First-principles data

Within hybrid DFT (HSE06), delafossite CuGaO$_{2}$ (R-3m, #166) is found to have a bulk modulus in HSE06 of 170 GPa, a shear modulus in HSE06 of 63 GPa and a Young's modulus in HSE06 of 169 GPa. In experiments on CuGaO2 (R-3m), the bulk modulus is 202 GPa (delafossite, powder). Within hybrid DFT (HSE06), double perovskite LiLa$_{2}$SbO$_{6}$ is found to have a bulk modulus in HSE06 of 97.4 GPa, a shear modulus in HSE06 of 56 GPa and a Young's modulus in HSE06 of 141 GPa.